Computed values

AgBi3Se6 (P-1) / MACE-MPA-0 (machine-learned potential) (remark: without LO-TO splitting) / highest phonon wavenumber at q = 0 (without LO–TO splitting) 193 1/cm
AuNiZn<sub>4</sub> (P4/mmm) / PBEsol (remark: without LO-TO splitting) / highest phonon wavenumber at q = 0 (without LO–TO splitting) 214 1/cm
ordered MgBr<sub>0.5</sub>I<sub>1.5</sub> (Pm) / MACE-MPA-0+D3(BJ) (machine-learned potential) (remark: without LO-TO splitting) / highest phonon wavenumber at q = 0 (without LO–TO splitting) 275 1/cm
SrCaO2 (I41/amd) / r2SCAN (remark: without LO-TO splitting) / highest phonon wavenumber at q = 0 (without LO–TO splitting) 359 1/cm
chalcopyrite CdGeAs<sub>2</sub> / LDA (remark: without LO-TO splitting) / highest phonon wavenumber at q = 0 (without LO–TO splitting) 265 1/cm; vs observed: highest zone-centre phonon 274 cm⁻¹ (at room temperature, by Raman scattering, on a slice of an ingot)
GaYH<sub>6</sub> (R-3m) / LDA (remark: without LO-TO splitting) / highest phonon wavenumber at q = 0 (without LO–TO splitting) 1482 1/cm
PtPdIn (C2/m) / MACE-MPA-0 (machine-learned potential) (remark: without LO-TO splitting) / highest phonon wavenumber at q = 0 (without LO–TO splitting) 168 1/cm
ordered Ga<sub>0.75</sub>Al<sub>0.25</sub>As<sub>0.75</sub>Sb<sub>0.25</sub> (Amm2) / HSE06 (remark: without LO-TO splitting) / highest phonon wavenumber at q = 0 (without LO–TO splitting) 342 1/cm
fluorite-type PtAl2 (Fm-3m), +2.25% shear strain between [001] and [110] / r2SCAN (remark: without LO-TO splitting) / highest phonon wavenumber at q = 0 (without LO–TO splitting) 298 1/cm
LiAg2Si (Fm-3m), on the lattice of LiCu2Si / r2SCAN (remark: without LO-TO splitting) / highest phonon wavenumber at q = 0 (without LO–TO splitting) 505 1/cm
BiTl<sub>2</sub>Ag<sub>3</sub>O<sub>6</sub> (C2/m), biaxially strained by +1.6% in the (100) plane / PBE0-1/3+SOC (remark: without LO-TO splitting) / highest phonon wavenumber at q = 0 (without LO–TO splitting) 558 1/cm
AuF (I4/mmm) / LDA (remark: without LO-TO splitting) / highest phonon wavenumber at q = 0 (without LO–TO splitting) 268 1/cm
Mg<sub>3</sub>BN<sub>3</sub> (P4/mmm) / r2SCAN (remark: without LO-TO splitting) / highest phonon wavenumber at q = 0 (without LO–TO splitting) 1778 1/cm
tetragonal rutile SnO<sub>2</sub>, biaxially strained by +2.4% in the (110) plane / r2SCAN (remark: without LO-TO splitting) / highest phonon wavenumber at q = 0 (without LO–TO splitting) 731 1/cm; vs observed: unstrained SnO2 (rutile, P42/mnm): highest zone-centre phonon 782 cm⁻¹ (single crystal, B2g, Raman active)
Ba2SrCl6 (P-62m), +1.5% shear strain between [1-100] and [0001] / PBEsol (remark: without LO-TO splitting) / highest phonon wavenumber at q = 0 (without LO–TO splitting) 228 1/cm
Al<sub>2</sub>CoY (Cmcm), cell parameters taken from YCoIn<sub>2</sub> / PBEsol (remark: without LO-TO splitting) / highest phonon wavenumber at q = 0 (without LO–TO splitting) 263 1/cm
GaV (Cmcm) / PBEsol (remark: without LO-TO splitting) / highest phonon wavenumber at q = 0 (without LO–TO splitting) 316 1/cm
ordered In<sub>0.25</sub>Ga<sub>0.75</sub>P<sub>0.5</sub>Sb<sub>0.5</sub> (P-4m2), biaxially strained by -1% in the (001) plane / HSE06 (remark: without LO-TO splitting) / highest phonon wavenumber at q = 0 (without LO–TO splitting) 338 1/cm
Ta3Nb4 (I4/mmm), +0.75% biaxial strain in the (110) plane / r2SCAN (remark: without LO-TO splitting) / highest phonon wavenumber at q = 0 (without LO–TO splitting) 201 1/cm
D022 Al<sub>3</sub>Ta (I4/mmm), -1.5% biaxial strain parallel to (100), zero out-of-plane strain / r2SCAN (remark: without LO-TO splitting) / highest phonon wavenumber at q = 0 (without LO–TO splitting) 384 1/cm
ordered Sn<sub>1.5</sub>Si<sub>0.5</sub>C<sub>3</sub> (R3m) / r2SCAN (remark: without LO-TO splitting) / highest phonon wavenumber at q = 0 (without LO–TO splitting) 1046 1/cm
CdZn<sub>2</sub>BeTe<sub>4</sub> (P-42m) / PET-OMat-S (machine-learned potential) (remark: without LO-TO splitting) / highest phonon wavenumber at q = 0 (without LO–TO splitting) 399 1/cm
PdPtAgTa (I-4m2) / PBEsol (remark: without LO-TO splitting) / highest phonon wavenumber at q = 0 (without LO–TO splitting) 197 1/cm
BiPb<sub>2</sub>Sr (P4/mmm), biaxially strained by -1.6% in the (110) plane / HSE06 (remark: without LO-TO splitting) / highest phonon wavenumber at q = 0 (without LO–TO splitting) 134 1/cm
AuK<sub>5</sub>O<sub>2</sub>Se (P4/mmm), cell parameters taken from K<sub>5</sub>AuO<sub>2</sub>Te / HSE06 (remark: without LO-TO splitting) / highest phonon wavenumber at q = 0 (without LO–TO splitting) 587 1/cm
chalcopyrite CuGaSe2 (I-42d), +1% biaxial strain in the (100) plane / HSE06 (remark: without LO-TO splitting) / highest phonon wavenumber at q = 0 (without LO–TO splitting) 245 1/cm; vs observed: unstrained CuGaSe2 (chalcopyrite, I-42d): highest zone-centre phonon 273 cm⁻¹ (single crystal, E mode, Raman)
Zn<sub>3</sub>PbTe<sub>4</sub> (R3m) / LDA (remark: without LO-TO splitting) / highest phonon wavenumber at q = 0 (without LO–TO splitting) 196 1/cm
Au<sub>2</sub>YSi<sub>2</sub> (I4/mmm), applied [110]–[001] shear of +4.5% / PET-MAD-S 1.6 (machine-learned potential) (remark: without LO-TO splitting) / highest phonon wavenumber at q = 0 (without LO–TO splitting) 493 1/cm
Y<sub>3</sub>SbTe<sub>2</sub> (Immm) / MACE-MPA-0 (machine-learned potential) (remark: without LO-TO splitting) / highest phonon wavenumber at q = 0 (without LO–TO splitting) 160 1/cm
Ga<sub>2</sub>InB<sub>2</sub>Sb<sub>5</sub> (R3m) / r2SCAN (remark: without LO-TO splitting) / highest phonon wavenumber at q = 0 (without LO–TO splitting) 540 1/cm
SnSi<sub>4</sub>Ge<sub>2</sub>C (Pm), biaxially strained by +2% in the (001) plane / PBEsol (remark: without LO-TO splitting) / highest phonon wavenumber at q = 0 (without LO–TO splitting) 736 1/cm
B2 YZn / LDA (remark: without LO-TO splitting) / highest phonon wavenumber at q = 0 (without LO–TO splitting) 148 1/cm